First-principles data

| compound | space group | method | cell volume per atom [Å³ per atom] | experiment |
|---|---|---|---|---|
| NiMoSi4 | C2/m | PBE | 14.6 | - |
| lanthanum oxyfluoride | F-43m | PBE | 16.0 | LaOF (R-3m): volume 15.96 Å³/atom (diffraction) |